{"compound": "CoCu₁₂", "space_group": "Im3̄", "method": "PBEsol", "net magnetic moment μ [Bohr magnetons per atom]": 0.00}
{"compound": "SrIn₂S₄", "space_group": "Cccm", "method": "r2SCAN", "E_form [eV per atom]": -1.28}
{"compound": "V₂O₅", "space_group": "P4₂/m", "method": "r2SCAN+U+rVV10", "net magnetic moment μ [Bohr magnetons per atom]": 0.00}
{"compound": "TeO3", "space_group": "R-3m", "method": "r2SCAN", "cell volume per atom [A^3/atom]": 14.4, "measured": "TeO3 (R-3c): volume = 11.35 Å³/atom (diffraction)"}